cubic Cu2O [Pn-3m, No. 224], neutral fluorine interstitial, 24-site supercell; HSE06; calculated gap between filled and empty levels 0.000 eV; largest spin moment on one atom 0.174 μB
TiMo, film with its surfaces parallel to the (001) planes, roughly 10 Å in thickness, a {211} face of the cubic parent, outermost titanium substituted with hafnium; PW91; density of states within about 0.2 eV of the Fermi level 1.182 states/eV per atom
monoclinic ordered CdSe0.625Te0.375 [Cm, No. 8], neutral selenium vacancy (site 3 of 5), 32-site supercell, all Δμ = 0 relative to the elemental phases; PET-OMAD-S (machine-learned potential); formation energy 2.53 eV
Li2SiO3 [Cmc21], (110) surface, 13.7 Å film; r2SCAN; ionization potential 7.11 eV
orthorhombic TiVO4 [Cmmm, No. 65], (100)-oriented surface, 9.8 Å thick layer; PBE; magnetic moment 0.17 μB/atom
orthorhombic ordered GeS0.5Se0.5 [Pmc21, No. 26], isolated sheet, 2 layers thick; HSE06@PBE; calculated smallest direct gap 1.845 eV [measured: bulk GeS0.5Se0.5 (alloy, Pnma): smallest direct gap = 1.38 eV (polarised absorption and photoreflectance)]
tetragonal ordered Cd0.5Hg0.5I2 [P-4m2, No. 115], tellurium on the iodine site (next to 2 Cd), on 1 of 16 sublattice sites; PBE+D4; net spin moment of the cell 1.006 μB; largest spin moment on one atom 0.395 μB
stannite Cu2CdGeSe4, (100)-oriented surface, 8.6 Å thick layer; PBEsol; ionization potential 5.49 eV
AlCu [P-6m2]; PBE (remark: doubtful: it includes the strain energy of another functional's geometry); formation energy -0.12 eV/atom [measured: AlCu (C2/m): formation enthalpy = -9.5 kcal/mol (298 K)]
tetragonal CaMnSi [P4/nmm, No. 129], (100)-oriented surface, 7.9 Å thick layer; RPBE; work function 2.60 eV
tetragonal ZrO2 [P42/nmc, No. 137], (100)-oriented surface, 3.6 Å thick layer; PBEsol; electron affinity 2.62 eV [measured: ZrO2 (phase not stated): electron affinity = 2.5 eV]
FeSi-type CrSi, neutral chromium vacancy, Si-rich limit, 32-atom supercell; PBEsol; formation energy 1.00 eV
tetragonal Sr2CaMgF8 [I4/mmm, No. 139]; SevenNet-0 (machine-learned potential) (remark: doubtful: the cell and its end members may not have kept one structure); energy of mixing from SrCaF4 and SrMgF4 in the P4/mmm structure 3.118 meV/atom
tetragonal YNi2P2 [I4/mmm, No. 139], (100)-oriented surface, 7.7 Å thick layer; PBEsol; calculated band gap 0.00 eV
tetragonal SnGeSeTe [P4mm, No. 99], (110)-oriented surface, 5.9 Å thick layer; HSE06@PBE (remark: doubtful: the step to a band edge, which was taken from another method's bands, may not hold here); electron affinity 3.13 eV
Cu3Au-type PtNi3, (111)-oriented surface, 10.6 Å thick layer; PBE; surface energy 1.77 J/m2